Compound, Space group, Case, experiment, Theory, Calculated band gap [eV]
HZO, "P21, no. 4", -, -, PBE0@PBE, 6.4
TaWS3Se, "P3m1, no. 156", "(0001) in-plane biaxial strain of +1%, no out-of-plane cell relaxation", -, LAK, 0.0
InBSb2, "P3m1, no. 156", -, -, HSE03, 0.0
Ni4SiGe3, "Pm, no. 6", +3% biaxial strain parallel to (010), -, r²SCAN, 0.0
Ta3NbO10, "Amm2, no. 38", -, -, HSE06, 4.2
TiMo7, "P2/m, no. 10", -, -, AM05, 0.0
RhCo, "P-6m2, no. 187", +1% biaxial strain parallel to (11-20), -, PBEsol, 0.0
MgGeO3, C2/m, -, "MgGeO3 (Pbca): optical gap 5.68 eV (polycrystal, 295 K, diffuse reflectance)", PBE0@PBE, 5.5
Zr3VC4, "Pm-3m, no. 221", using the Zr3TaC4 cell parameters, -, PW91, 0.0
W2S3Se, "P3m1, no. 156", -, -, LDA, 0.7
rutile NiF2, P42/mnm, -1.6% biaxial strain in the (001) plane, unstrained NiF2 (P42/mnm): band gap 9.0 eV, HSE06, 6.0
LAO, "P3m1, no. 156", -, "LaAlO3 (rhombohedral perovskite, R-3c): band gap 5.5 eV (single crystal, 300 K, VUV optical absorption)", GW (G₀W₀@PBE), 3.5